formula & space group & case & lab value & theory & remark & result \\
\hline
Co4FeNi3 & Im-3m & - & - & MEAM (force field) & - & lowest optical phonon at the zone centre (negative if imaginary) -105.1 cm⁻¹ \\
Sr4Ti3O10 & I4/mmm & +0.8% biaxial strain in the (110) plane & Sr4Ti3O10 (I4/mmm): band gap 3.39 eV (film, 49.3 nm, in the basal plane, ellipsometry and reflectivity) & AM05 & - & calculated band gap 1.78 eV \\
ordered Zn0.5Cd0.5AlBr4 & P1 & constrained to the ZnCdAl2Cl8 lattice & - & HSE06+D3(BJ) & without LO-TO splitting & top optical phonon 464 cm-1 \\
AgAuO2 & Pmmm & - & - & rMS-RPBEl & - & volume 15.8 Å³/atom \\